First-principles data

When B2NP (space group R3m) ([0001] axis strained by +2.4%, remaining dimensions unchanged) is calculated with LAK, the calculated band gap is 0.56 eV.

When ScH2F (space group P4/mmm) is calculated with DFT (r2SCAN), the volume is 15.1 Å³ per atom.

We ran SevenNet-l3i5+D3(BJ) (machine-learned potential) on Sc5Al3N8 (space group R-3m) and found that its volume is 10.1 Å³ per atom.

When MgGd (space group Pm-3m) (on the lattice of MgSc) is calculated with DFT (PBE), the net magnetic moment is 3.73 μB per atom.

We ran vdW-DF-cx on TiO2 (space group P4_2/nmc) and found that its calculated smallest direct gap is 2.526 eV. Measurements on TiO2 (anatase, I41/amd) find a smallest direct gap of 3.5 eV.

We ran DFT (PBE) on Cs2Cd3P2Se (space group P6/mmm) (remark: without LO-TO splitting) and found that its highest zone-center phonon frequency is 409 cm⁻¹.

We ran DFT (r2SCAN) on rhombohedral KNbO3 and found that its volume is 13.0 Å³ per atom. Experiment gives KNbO3 (P4mm) a volume of 12.98 Å³/atom (diffraction).

We ran PET-OMat-S (machine-learned potential) on Mg3ZnN (space group Pm-3m) and found that its shear modulus (Hill average) is 49.55 GPa, its Young's modulus (Hill average) is 121.5 GPa, its elastic constant C11 is 127.2 GPa, its elastic constant C12 is 47.39 GPa and its elastic constant C44 is 57.28 GPa.

When Al2SeS (space group P-6m2) is calculated with HSE06@PBE, the calculated band gap is 1.95 eV.

When SnGeO2 (space group Aem2) is calculated with GLLB-SC, the calculated smallest direct gap is 3.329 eV.

When LuBa2Cu3O6 (space group P4/mmm) (uniaxially strained by +2.4% along [001]) is calculated with PW91 (remark: doubtful), the density of states within about 0.4 eV of the Fermi level is 0.270 states/eV per atom.

When SnSiO4 (space group F-43m) is calculated with DFT (PBEsol) (remark: doubtful), the hole mass (harmonic mean over directions) is 2.486 m_e.

When Ce2BiO2 (space group I4/mmm) ((100) in-plane biaxial strain of +3%, no out-of-plane cell relaxation) is calculated with DFT (PBEsol) (remark: doubtful), the density of states within about 0.2 eV of the Fermi level is 2.235 states/eV per atom.

We ran DFT (PBE) on TaNbP2 (space group Pmm2) and found that its formation energy is -0.97 eV per atom.

When BaZrO3 (space group I4/mcm) is calculated with DFT (PBE), the volume is 15.1 Å³ per atom. Experiment gives BaZrO3 (Pm-3m) a volume of 14.73 Å³/atom (diffraction).

We ran DFT (PBE) on Dy2Co3Ge5 (space group C2/c) and found that its lattice constant a is 11.06 Å, its lattice constant b is 11.79 Å, its lattice constant c is 5.739 Å and its β of the conventional cell is 119.3 °.

When tetragonal LiInO2 is calculated with HSE06@PBE, the calculated smallest direct gap is 3.780 eV.

When InAlAsBi (space group Pmm2) is calculated with DFT (PBEsol), the volume is 29.7 Å³ per atom.

We ran PBE+U on V5BO9 (space group Cmc2_1) and found that its formation energy is -2.54 eV per atom.

We ran PBEsol+D3(BJ) on chalcopyrite CuGaSe2 and found that its volume is 21.5 Å³ per atom. In experiments on CuGaSe2 (I-42d), the volume is 21.76 Å³/atom (293 K, diffraction).

We ran MACE-MPA-0 (machine-learned potential) on SnSi2O6 (space group C2) (uniaxially strained by -1.5% along [100]) and found that its energy relative to the unstrained cell is 0.511 meV/atom and its uniaxial stress, positive in tension is -0.728 GPa.

When a 2D form of CdBr2 is calculated with PBE+D3(BJ) (remark: without LO-TO splitting), the highest zone-center phonon frequency is 176 cm⁻¹.

We ran optB88-vdW on PtCu6 (space group R-3m) and found that its calculated band gap is 0.00 eV.

We ran DFT-LDA on ZrTi2N3 (space group P-3m1) (at 7.5 GPa) (remark: without LO-TO splitting) and found that its highest zone-center phonon frequency is 633 cm⁻¹.